Measurements on F2 Pd1 (P42/mnm) find a formation enthalpy of -495 kJ/mol, or -1.71 eV per atom (at 298 K, by solution calorimetry). Within r²SCAN+U, monoclinic F2 Pd1 (space group P2₁/c) (no spin) is found to have a formation energy of -1.37 eV per atom.
hexagonal C2 S1 Ti5 (space group P6₃mc) was studied in DFT (r2SCAN), where its formation energy equals -0.94 eV per atom.
hexagonal As2 Hf1 Ni1 (space group P6₃/mmc) was studied in r²SCAN+rVV10, where its formation energy equals -0.68 eV per atom.
Within DFT (r2SCAN), trigonal Li1 O6 Pa1 U1 (space group P321) is found to have a formation energy of -3.33 eV per atom.
triclinic Fe6 Li10 O32 P8 V1 (space group P1) was studied in r²SCAN+U, where its formation energy equals -2.41 eV per atom.
Within DFT (r2SCAN), orthorhombic Ag2 F2 K1 N2 O6 Rb1 (space group Imm2) is found to have a formation energy of -1.06 eV per atom.
Within DFT (r2SCAN), triclinic Bi2 Mg1 O8 Pb1 (space group P1̄) is found to have a formation energy of -1.26 eV per atom.
monoclinic Cl7 Fe2 Fr1 (space group C2/c) was studied in r²SCAN+U, where its formation energy equals -1.31 eV per atom.
Within DFT (r2SCAN), SnSbTe (space group P-3m1) is found to have a formation energy of -0.17 eV per atom.
Within DFT (r2SCAN), rhombohedral Ge1 Ir3 O12 Rb2 (space group R3̄m) is found to have a formation energy of -1.11 eV per atom.
Within DFT (r2SCAN), orthorhombic Ru1 Si6 V2 (space group Cccm) is found to have a formation energy of -0.43 eV per atom.
Within r²SCAN+rVV10, Fe2AlSb (space group P21) is found to have a formation energy of 0.12 eV per atom.
tetragonal Al2 Mn1 (space group I4₁/amd) was studied in DFT (r2SCAN), where its formation energy equals -0.24 eV per atom.
orthorhombic Ge1 N2 Y1 (space group Pmm2) was studied in DFT (r2SCAN), where its formation energy equals -0.92 eV per atom.
monoclinic Ga2 Se5 Ta1 (space group Pc) was studied in r²SCAN+rVV10, where its formation energy equals -0.75 eV per atom.
Within DFT (r2SCAN), orthorhombic C1 Ca1 F1 Sc1 (space group Pnma) is found to have a formation energy of -1.75 eV per atom.